Simulation summary

1. Al1 In2 N3 (P-3m1, no. 164), -1.6% biaxial strain parallel to (0001): CHGNet 0.3.0 (machine-learned potential) atomic volume 11.3 A^3/atom
2. Cd2ZnSeTe2 (Imm2): DFT-PBEsol atomic volume 29.9 A^3/atom
3. Al2 Ti1 (P6/mmm, no. 191): DFT-PBEsol atomic volume 15.8 A^3/atom [observed: Al2 Ti1 (Cmmm): volume 16.09 Å³/atom (diffraction)]
4. Hg1 S1 Te3 Zn3 (Amm2, no. 38): DFT-PBEsol atomic volume 27.1 A^3/atom
5. MoSTe (Cm), -3% uniaxial strain along [010]: r²SCAN+D3(BJ) atomic volume 21.6 A^3/atom
6. Ga2 Ge1 Ni3 (P-3m1, no. 164): DFT-PBEsol atomic volume 12.0 A^3/atom
7. Ge1 Hg1 Se1 (Pmn21, no. 31): DFT (LDA) atomic volume 23.4 A^3/atom
8. Al1 O1 Y3 (Pm-3m, no. 221): DFT (LDA) atomic volume 19.8 A^3/atom
9. Cr1 Cu8 (I4/mmm, no. 139): HSEsol atomic volume 12.0 A^3/atom
10. boron monoselenide (Fmm2, no. 42): rev-vdW-DF2 atomic volume 16.5 A^3/atom
11. zirconium trisulphide (P21/m, no. 11), +2% uniaxial strain parallel to [100]: GFN1-xTB (tight binding) (remark: doubtful: it relaxed to a cell whose proportions differ from the given one's by over 8%) atomic volume 19.2 A^3/atom
12. Ti3 W5 (P-4m2, no. 115): EAM (force field) atomic volume 16.9 A^3/atom
13. Pb2 S2 Se1 Sn2 Te1 (Pm, no. 6): rVV10 atomic volume 30.0 A^3/atom
14. rhombohedral lanthanum gallium oxide (R-3c, no. 167), under 10 GPa pressure: PET-OMat-S (machine-learned potential) atomic volume 11.5 A^3/atom [observed: LaGaO3 (R-3c) at ambient pressure: volume 11.91 Å³/atom (diffraction)]
15. Ga4Al3As3Sb4 (R3m): PET-OMAD-S (machine-learned potential) atomic volume 26.2 A^3/atom
16. Al1 As3 In2 (P3m1, no. 156): DFT-PBEsol atomic volume 26.3 A^3/atom